Computed values

* Li2BeI4 (space group I-4), (112) surface: r²SCAN+rVV10 surface energy 0.28 J/m²
* CsCl-type TaMo: r2SCAN bulk modulus 241 GPa
* cubic gallium mononitride: r²SCAN+rVV10 density 6.15 g/cm³, energy above competing phases 7 meV/atom, cohesive energy 4.62 eV/atom; vs expt.: density = 6.08 g/cm³ (zincblende); GaN (P63mc): cohesive energy = 4.48 eV per atom (printed per chemical bond, four bonds per atom pair)
* Fe3Sn (space group Pm-3m): r2SCAN magnetic moment 1.98 μB per atom; vs expt.: Fe3Sn (P63/mmc): saturation moment per atom = 1.7 μB (single crystal, 2 K, SQUID magnetometry)
* CsAlS2 (space group I4/mcm, tetragonal): AFQMC on cohesion (with the RPA's size correction) cohesive energy by AFQMC 4.056 eV per atom, share of the cohesive energy that comes from correlation 34 %
* NiAgBi2 (space group P-3m1), (01-11) surface, no spin: r²SCAN+rVV10 surface energy 0.84 J/m²
* MnFeAl (space group P4/nmm, tetragonal): r2SCAN bulk modulus 107 GPa
* InAsTe3 (space group R3m, rhombohedral): optB86b-vdW magnetic moment 0.00 μB per atom